Computed values

## PtCu2 (Cmcm)
HSE06 results
volume: 13.2 Å³/atom

## Te (R-3), P = 1 GPa
LDA results
volume: 31.1 Å³/atom
experiment: Te (P3121) at ambient pressure: volume = 34.00 Å³/atom (diffraction)

## GaMg3 (Pm-3m)
optB88-vdW results
volume: 20.8 Å³/atom

## CuNiRhZr (Pmmm), +1.5% strain applied along the [001] axis
PET-OMAD-S (machine-learned potential) results
volume: 13.9 Å³/atom

## In2Al3As5 (I-4m2), at 2 GPa
r2SCAN+SOC results
volume: 24.3 Å³/atom

## La2TiNbGe2 (P-4m2)
HISS results
volume: 24.0 Å³/atom

## Cu4Ti3 (I4/mmm), +1% strain applied along the [001] axis
EAM (force field) results
remark: doubtful: it relaxed to a cell whose proportions differ from the given one's by over 8%
volume: 14.5 Å³/atom
experiment: unstrained Cu4Ti3 (I4/mmm): volume = 13.86 Å³/atom (diffraction)

## Cs3RbS2 (P-4m2), at 0.5 GPa
PBEsol results
volume: 40.4 Å³/atom

## Ir2VTaO8 (Immm)
PBEsol results
volume: 10.7 Å³/atom

## A15 GaV3
HISS results
volume: 13.1 Å³/atom

## Be4Cd2SOTe4 (C2)
r²SCAN results
volume: 22.1 Å³/atom

## Al4Pd5Sc (P4/mmm)
r²SCAN results
volume: 14.9 Å³/atom